According to HSE, HfZr2Ir6Pt3 (No. 12) has a mean atomic volume of 15.4 Å³/atom.

At the HSE level, Cu2CdSnSSe3 (No. 8) (+3% uniaxial strain along [010]) shows a mean atomic volume of 24.2 Å³/atom.

At the PET-OMAD-S (machine-learned potential) level, Pb3CdS2Se2 (No. 160) (-1.5% uniaxial strain along [11-20]) shows a mean atomic volume of 25.3 Å³/atom.

According to SevenNet-0 (machine-learned potential), InGaAsSb (P4mm) (+0.75% biaxial strain in the (001) plane) has a mean atomic volume of 27.0 Å³/atom.

At the DFT-LDA level, CdZn3Se3Te (Cm) (-1.5% uniaxial strain along [001]) shows a mean atomic volume of 24.4 Å³/atom.

According to MS1, MgHg4Te5 (No. 160) has a mean atomic volume of 34.5 Å³/atom.

At the r2SCAN+D3(BJ)-ATM level, Re3S2SeTe3 (Cm) (at 6 GPa) shows a mean atomic volume of 19.8 Å³/atom.

According to DFT-LDA, PtAl3 (Pmmn) has a mean atomic volume of 15.3 Å³/atom.

According to DFT-LDA, Cd3Hg2S4Te (No. 44) (at 2 GPa) has a mean atomic volume of 25.4 Å³/atom.

According to AM05+SOC, Mg4ScAg (P4/mmm) has a mean atomic volume of 21.0 Å³/atom.

As measured, CdGeP2 (I-42d) has a volume of 22.15 Å³/atom (diffraction). At the PET-OMAD-S (machine-learned potential) level, chalcopyrite CdGeP2 (No. 122) shows a mean atomic volume of 22.1 Å³/atom.

At the MS1 level, Mg2Al2O5 (Ima2) shows a mean atomic volume of 9.7 Å³/atom.

According to PET-MAD-S 1.6 (machine-learned potential), SrAgSCl (No. 129) (-2.4% uniaxial strain along [001]) has a mean atomic volume of 22.9 Å³/atom.

At the DFT-LDA level, MgLuNO (No. 123) shows a mean atomic volume of 11.4 Å³/atom.

Measurements on HgS (P3221) find a volume of 23.55 Å³/atom (diffraction). According to PBEsol+D3, alpha-HgS has a mean atomic volume of 20.2 Å³/atom.

According to vdW-DF2, NaGaSbH (No. 156) has a mean atomic volume of 24.3 Å³/atom.